DFT results

rock-salt rubidium iodide (space group Fm-3m), on the r2SCAN+rVV10 structure | r2SCAN with spin-orbit coupling, by independent particles and with the shift to HSE06's gap, where absorption reaches 1 per μm | calculated optical gap: 4.64 eV [measured: band gap = 5.8 eV]
copper nitride (Cu3N) (space group Pm-3m) | rVV10 | formation energy: 0.29 eV per atom [measured: formation enthalpy = 17.78 kcal/mol, or 0.1928 eV/atom (298 K)]
rock-salt AgCl (space group Fm-3m) | AM05 | volume: 20.6 Å³ per atom [measured: volume = 21.33 Å³/atom (diffraction)]
Ba2InSbSe5 (space group Cmc2_1) | RPBE | lattice constant a: 4.389 Å | lattice constant b: 19.674 Å | lattice constant c: 13.578 Å [measured: a = 4.305, b = 18.968, c = 13.034 Å (153 K, X-ray diffraction, on the paper's own axes)]
rock-salt potassium fluoride | RPBE | bulk modulus: 23 GPa [measured: bulk modulus = 31.8 GPa (cubic, single crystal, 295 K, derived from single-crystal elastic constants)]
vacancy-ordered double perovskite rubidium hexabromotellurate (space group Fm-3m) | revPBE+D3 | volume: 35.4 Å³ per atom
RuSe2 (space group Pa-3) | LAK | formation energy: -0.49 eV per atom [measured: formation enthalpy = -162.1 kJ/mol (298.15 K, static decomposition pressures)]
barium yttrium zinc oxide (BaY2ZnO5) (space group Pnma) | r2SCAN+rVV10 | formation energy: -3.23 eV per atom
SmPO4 (space group P21/c) | PBE0 (remark: 4f levels left out) | calculated band gap: 8.36 eV
Na2SrGeS4 (space group R3c) | DFT (PBE) | formation energy: -1.19 eV per atom
AlB2-type hafnium diboride (space group P6/mmm) | revPBE | elastic constant C33: 430 GPa | elastic constant C44: 249 GPa | elastic constant C66: 258 GPa
alpha-arsenic | r2SCANh (remark: it relaxed far from the starting structure) | isotropic shear modulus: 14.1 GPa | isotropic Young's modulus: 34.7 GPa | isotropic Poisson's ratio: 0.228 | elastic constant C11: 120 GPa | elastic constant C12: 20.9 GPa | elastic constant C13: 7.0 GPa [measured: Young's modulus = 39 GPa, C11 = 130.2 GPa (single crystal, ultrasonic pulse echo), C12 = 19.7 GPa (α-As), C13 = 64.3 GPa (trigonal, single crystal, 298 K)]
tetragonal calcium tungstate, on the r2SCAN structure | HSE06, changed by as much as spin-orbit coupling changes the semilocal one | calculated band gap: 5.66 eV
chalcopyrite copper indium diselenide (space group I-42d) | PBE+D3 | calculated band gap: 0.00 eV [measured: band gap = 1.04 eV (chalcopyrite, 300 K)]
Ti2CS (space group P6_3/mmc) | vdW-DF3-opt2 | longitudinal speed of sound: 8.93 km/s | transverse speed of sound: 5.45 km/s | Debye temperature: 774 K [measured: longitudinal speed of sound = 8200 m/s, or 8.2 km/s (polycrystal), transverse speed of sound = 5.2 km/s (hexagonal 211 MAX phase, ceramic, 300 K, ultrasonic echo-pulse), Debye temperature = 765 K (hexagonal 211 MAX phase, ceramic, calorimetric, specific heat)]
wurtzite cadmium selenide (space group P6_3mc) | PBEsol, harmonic, on the crystal relaxed again in that | highest phonon at Γ with LO-TO splitting: 199 cm⁻¹ [measured: zone-centre LO phonon = 214 cm⁻¹ (wurtzite, E1, Raman spectroscopy)]